First-principles data

Compound  Space group  System  Theory  Remark  Result  expt.
Cu2AlS3  Cc  -  r2SCAN+SOC  -  density of states N(E) averaged over approximately EF ± 0.4 eV 0.509 states/eV per atom  -
zincblende GaP  F-43m  substitutional Ta impurity at the Ga site, 1 out of 16  DD-r2SCANH  doubtful  calculated largest Eg near the Fermi energy 1.313 eV  undoped GaP (zincblende, F-43m): band gap = 2.3 eV (300 K)
NiAs-type TiS  -  -  r2SCAN-L  -  density of states N(E) averaged over approximately EF ± 0.4 eV 0.655 states/eV per atom  -
CoPTe  P213  -  mTASK  -  hole effective mass mh* harmonically averaged over directions 0.324 m_e  -
BaPtGa3  I4mm  neutral Pt vacancy, 25-atom cell, from the pure elements  HSE06  doubtful: it includes the strain energy of another functional's geometry  energy of formation 2.5 eV  -
CuBaSeF  P4/nmm  (100) slab, 4.2 Å thick  LDA  -  calculated smallest direct gap 1.289 eV  bulk CuBaSeF (P4/nmm): band gap = 3.0 eV (optical measurement)
Ti₂Si  P6₃/mmc  (11-20) slab, 8.8 Å thick  HISS  -  vacuum work function 4.3 eV  -
SnGe₆Si  Pm  substitutional Sb impurity at the Sn site, 1 out of 4  HSE06  -  calculated HOMO-LUMO energy gap ΔEHL 0.000 eV  -
GaNi₂La₂  C2/c  (100) slab, 13.6 Å thick  HSE12  -  vacuum work function 2.3 eV  -
ThSe₂Cl₂  C2/m  ultrathin sheet, N = 3 layers  rVV10  -  ionization potential (IP) 5.8 eV  -
HfYGe  P4/nmm  substitutional Sc impurity at the Hf site, 1 out of 8  optB88-vdW  -  density of states N(E) averaged over approximately EF ± 0.4 eV 0.804 states/eV per atom  -
Zn₆S₂Se₃Te  P-4m2  neutral Se vacancy defect (site 2 of 2), relative to the pure elements, supercell of 24 atoms  r2SCAN+D4+SOC  doubtful: it includes the strain energy of another functional's geometry  energy of formation 3.9 eV  -
Sn₃TiS₆Se₂  P3m1  neutral Se vacancy defect (site 1 of 2), 36-site supercell  r2SCAN+D3(BJ)  -  average nearest-neighbor outward relaxation at the defect site -0.005 Å; largest host-atom relaxation distance 0.611 Å  -
MoTi₃  Imma  -  r²SCAN  doubtful: it includes the strain energy of another functional's geometry  ΔHf 0.0 eV per atom  -
CuSr₂O₂Cl  R-3m  substitutional N impurity at the O site, 1 out of 8  PBEsol+U+D3  -  calculated largest Eg near the Fermi energy 2.097 eV; calculated HOMO-LUMO energy gap ΔEHL 0.000 eV  -
Ru₂LaBa₃O₉  P6₃/mmc  -  PBEsol0  -  calculated largest Eg near the Fermi energy 2.068 eV; calculated HOMO-LUMO energy gap ΔEHL 2.068 eV; largest local spin magnetic moment μ_spin 1.597 Bohr magnetons  ordered moment = 1.3 μB (for Ru, at 1.5 K, by neutron powder diffraction, on a polycrystal)
Cu₆Ni₅Rh  P2/m  (001) slab, 18.4 Å thick  PBEsol  -  γ_surf 2.0 J/m²  -
MnCoO4  C2/m  sheet, 2 layers  HSE06+D3(BJ)  -  calculated bandgap energy 2.7 eV  -
AgPS₄  P-1  neutral S vacancy defect (site 2 of 4), 36-site supercell  HISS  doubtful: a hybrid seldom loses a moment, so this one has probably kept a false state from its start  calculated largest Eg near the Fermi energy 0.733 eV; M_tot per cell 0.000 Bohr magnetons; largest local spin magnetic moment μ_spin 0.254 Bohr magnetons  -
TaMoVO₆  P-42₁m  (100) slab, 4.8 Å thick  r²SCAN  -  net magnetic moment μ 0.2 μB per atom  -
Ni3Pb  Pm-3m  -  PBEsol+DMFT  -  maximum PM-phase persistent d-shell moment 0.102 Bohr magnetons; largest equal-time local magnetic moment of any d shell 0.984 Bohr magnetons; m*/m_band 1.724  -
Ga₆Cu₄La  P-6m2  neutral Ga vacancy defect (12-fold site), 33-site supercell  r²SCAN  -  average nearest-neighbor outward relaxation at the defect site -0.026 Å; largest host-atom relaxation distance 0.163 Å  -
RbKNaSb  P-3m1  Bi substituting for Sb, 1 in 8  HSE06  -  calculated largest Eg near the Fermi energy 0.794 eV; calculated HOMO-LUMO energy gap ΔEHL 0.794 eV  -
GaAl₂B₃N₆  P31m  (10-10) slab, 12.8 Å thick  LDA  -  CBM depth below vacuum 2.7 eV  -
L1₂-ordered AgPt₃  -  substitutional Nb impurity at the Pt site, 1 out of 24  PBEsol  -  density of states N(E) averaged over approximately EF ± 0.4 eV 0.763 states/eV per atom  -
TlPS3  Immm  (110) surface, 15.4 Å film  HISS  -  CBM depth below vacuum 3.3 eV  -
Ru₄CeP₁₂  Im-3  neutral P antisite on the Ru site, 34-site supercell  PBEsol  doubtful: the moment doesn't fit the electron count, so bands are partly filled on this k-mesh  M_tot per cell 2.011 Bohr magnetons; largest local spin magnetic moment μ_spin 0.801 Bohr magnetons  -
SiGeS₄  I4₁/a  -  r2SCAN+D3(BJ)  -  density 2.959 g cm⁻³; nearest-neighbor distance averaged over all atoms 2.156 Å; cell parameter a 4.826 Å; c 22.07 Å; average distance between Ge and its 4 nearest neighbours 2.238 Å; average distance between Si and its 4 nearest neighbours 2.139 Å  -
Nb4Ru5Zn  P4/mmm  -  PBEsol  -  density of states N(E) averaged over approximately EF ± 0.2 eV 0.986 states/eV per atom  -
Rb2LiCrI6  P-3m1  -  HSE06  -  calculated bandgap energy 1.9 eV  -
SrZnGa  P63/mmc  (11-20) surface, 6.8 Å film  HSE06  doubtful: it includes the strain energy of another functional's geometry  γ_surf 0.9 J/m²  -
Ni₂PdCo₂  I4/mmm  (110) slab, 3.6 Å thick  MACE-MPA-0 (machine-learned potential)  -  γ_surf 1.9 J/m²  -